Computed values

| formula | space group | system | functional | remark | theoretical band gap [eV] | measured |
|---|---|---|---|---|---|---|
| ilmenite-type ZnSnO3 | R-3 | +2.25% shear strain between [11-20] and [0001] | WC | - | 1.5 | unstrained ZnSnO3 (R-3): optical gap = 3.7 eV (at an unstated temperature, by optical absorption) |
| SnPdHf6 | P3, No. 143 | constrained to the Ti6PdSn lattice | HSEsol | - | 0.0 | - |
| Bi2Sr3O8 | R-3m, No. 166 | - | r2SCAN | - | 1.7 | - |
| C17H15NO4 | P1, No. 1 | under 3 GPa | BEEF-vdW | doubtful: the cell isn't fully relaxed | 2.2 | - |